Calculated properties

Compound; Space group; Method; Remark; Result; experiment
Cu4Fe7Si3; Cmmm; r²SCAN; -; "largest atomic moment 2.81 μB; magnetisation 1.20 T; size of the spin polarisation at Fermi level 0.00 %; lead of parallel spins over the best other order 8 meV per magnetic atom"; -
Ag12Cd5AlSn5MoTe12Se12; C2; r2SCAN+rVV10; the magnetic order is undecided; "largest atomic moment 0.72 μB; magnetisation 0.01 T; lead of parallel spins over the best other order -1 meV per magnetic atom"; -
CoGaInO4; P2/m; HSE; -; "largest atomic moment 2.53 μB; magnetisation 0.00 T; lead of parallel spins over the best other order -24 meV per magnetic atom"; -
AgS3TlU; Cmcm; r2SCAN+rVV10; -; "largest atomic moment 1.92 μB; magnetisation 0.16 T; lead of parallel spins over the best other order 1 meV per magnetic atom"; -
LaCuO3; Im-3; r²SCAN; -; "largest atomic moment 0.69 μB; magnetisation 0.00 T; lead of parallel spins over the best other order -62 meV per magnetic atom"; -
MnZn15Ge16As24P8; P1; r²SCAN; -; "largest atomic moment 4.02 μB; magnetisation 0.00 T; lead of parallel spins over the best other order -3 meV per magnetic atom"; -
F6Li2V; P-1; r2SCAN+rVV10; the magnetic order is undecided; "largest atomic moment 0.79 μB; magnetisation 0.13 T; lead of parallel spins over the best other order 0.0 meV per magnetic atom"; -
Mg20O26Ti7; R3m; r²SCAN; the magnetic order is undecided; "largest atomic moment 0.97 μB; magnetisation 0.00 T; lead of parallel spins over the best other order -1 meV per magnetic atom"; -
Al3MnSc2; R-3m; r²SCAN; the magnetic order is undecided; "largest atomic moment 3.41 μB; magnetisation 0.00 T; size of the spin polarisation at Fermi level 0.00 %; lead of parallel spins over the best other order -3 meV per magnetic atom"; -
CoTh; Pm-3m; r²SCAN; -; "largest atomic moment 1.54 μB; magnetisation 0.29 T; size of the spin polarisation at Fermi level 30 %; lead of parallel spins over the best other order 6 meV per magnetic atom"; -
Ra2MnO3; Pnma; r2SCAN+U; -; "largest atomic moment 3.87 μB; magnetisation 0.00 T; lead of parallel spins over the best other order -26 meV per magnetic atom"; -
Ba15EuNi16O32; Pm; HSEsol; the magnetic order is undecided; "largest atomic moment 6.75 μB; magnetisation 0.08 T"; -
XA-type CoFe2Si; -; r²SCAN; -; "largest atomic moment 2.81 μB; magnetisation 1.42 T; size of the spin polarisation at Fermi level 15 %; lead of parallel spins over the best other order 127 meV per magnetic atom"; saturation moment per atom 1.248 μB (inverse Heusler Xa (Hg2CuTi type))
ScHf2Ge4VSe12; Pm; r2SCAN+rVV10; the magnetic order is undecided; "largest atomic moment 1.19 μB; magnetisation 0.00 T; size of the spin polarisation at Fermi level 0.00 %; lead of parallel spins over the best other order -4 meV per magnetic atom"; -
AlB4Fe3Mn2; Pmmm; r²SCAN; -; "largest atomic moment 2.54 μB; magnetisation 1.19 T; size of the spin polarisation at Fermi level 20 %; lead of parallel spins over the best other order 28 meV per magnetic atom"; -
Ni4V3; I4/mmm; r²SCAN; the magnetic order is undecided; "largest atomic moment 0.17 μB; magnetisation 0.08 T; size of the spin polarisation at Fermi level 1 %; lead of parallel spins over the best other order 1 meV per magnetic atom"; -
Mg2ZrV2O6; Pnma; r2SCAN+U; -; "largest atomic moment 2.11 μB; magnetisation 0.00 T; lead of parallel spins over the best other order -170.3 meV per magnetic atom"; -
BCa3O32V12; P1; HSE; the magnetic order is undecided; "largest atomic moment 1.47 μB; magnetisation 0.09 T; lead of parallel spins over the best other order 0.4 meV per magnetic atom"; -
Nb3Co2Au3; P4mm; r²SCAN; the magnetic order is undecided; "largest atomic moment 1.72 μB; magnetisation 0.29 T; size of the spin polarisation at Fermi level 0.00 %; lead of parallel spins over the best other order 0.0 meV per magnetic atom"; -
Ba3O12RbZr4; Im-3m; r²SCAN; the magnetic order is undecided; "largest atomic moment 0.09 μB; magnetisation 0.04 T; size of the spin polarisation at Fermi level 79 %; lead of parallel spins over the best other order 2 meV per magnetic atom"; -
Co2HfMoSi2; Pmc2_1; r2SCAN+rVV10; the magnetic order is undecided; "largest atomic moment 0.41 μB; magnetisation 0.00 T; size of the spin polarisation at Fermi level 0.00 %; lead of parallel spins over the best other order -4 meV per magnetic atom"; -
Co5Ni3Pt7; I4mm; r²SCAN; -; "largest atomic moment 2.21 μB; magnetisation 0.91 T; size of the spin polarisation at Fermi level 64 %; lead of parallel spins over the best other order 8 meV per magnetic atom"; -
AlO3Ti; P-1; r²SCAN; -; "largest atomic moment 0.64 μB; magnetisation 0.00 T; lead of parallel spins over the best other order -6 meV per magnetic atom"; -
Ni2O4Sn; Fd-3m; r2SCAN+U; -; "largest atomic moment 1.70 μB; magnetisation 0.00 T; lead of parallel spins over the best other order -4 meV per magnetic atom"; -
F48Fe7PtZr8; C2/m; r2SCAN+U; the magnetic order is undecided; "largest atomic moment 3.50 μB; magnetisation 0.05 T; lead of parallel spins over the best other order -0.8 meV per magnetic atom"; -
MgO6Ti3; R-3; r2SCAN+U; -; "largest atomic moment 0.45 μB; magnetisation 0.00 T; lead of parallel spins over the best other order -23 meV per magnetic atom"; -
IrLa2O6; P2_1/c; r²SCAN; -; "largest atomic moment 1.11 μB; magnetisation 0.00 T; lead of parallel spins over the best other order -21 meV per magnetic atom"; -
Br32Ca16CrCs15I16; Fmm2; r2SCAN0; the magnetic order is undecided; "largest atomic moment 4.10 μB; magnetisation 0.02 T"; -
Fe3Mn3Ni2Zr4; C2/m; r²SCAN; -; "largest atomic moment 3.26 μB; magnetisation 0.81 T; size of the spin polarisation at Fermi level 16 %; lead of parallel spins over the best other order 30 meV per magnetic atom"; -
Ca3Co2Ge3O12; Ia-3d; r2SCAN+U; -; "largest atomic moment 3.07 μB; magnetisation 0.00 T; lead of parallel spins over the best other order -11 meV per magnetic atom"; -
MnN70OW4; P1; r2SCAN+rVV10; -; "largest atomic moment 3.92 μB; magnetisation 0.00 T; lead of parallel spins over the best other order -4 meV per magnetic atom"; -
N2NiO6; P-1; r2SCAN+U+rVV10; -; "largest atomic moment 1.70 μB; magnetisation 0.00 T; lead of parallel spins over the best other order -5 meV per magnetic atom"; -